formula  symmetry  system  method  remark  cell volume per atom [Å^3/atom]  measured
orthorhombic Fe3Ir4In  Pmmm  -  DFT-PBEsol  -  14.1  -
ZnTe  F-43m  +0.5% biaxial strain in the (110) plane  bond-order (force field)  -  27.5  unstrained ZnTe (F-43m): volume 28.08 Å³/atom (diffraction)
orthorhombic Co3NiSi8  Cmmm  at a pressure of 10 GPa  DFT-PBEsol  -  12.0  -
marcasite-type ruthenium diarsenide  Pnnm  ε_biax = +1.6% in the (001) plane  DFT-PBEsol  -  17.0  unstrained RuAs2 (Pnnm): volume 16.61 Å³/atom (diffraction)
monoclinic CdMn2ZnSe4  Pm  -  DFT-PBE  not the ground state  26.2  -
Mo  Fm-3m  -  MS2  -  15.7  Mo (Im-3m): volume 15.57 Å³/atom (diffraction)
hexagonal Sc2NiZn  P6_3cm  -  DFT-PBE  -  17.6  -
Ga2InBi3  P-3m1  -  PET-OMat-S (machine-learned potential)  -  28.5  -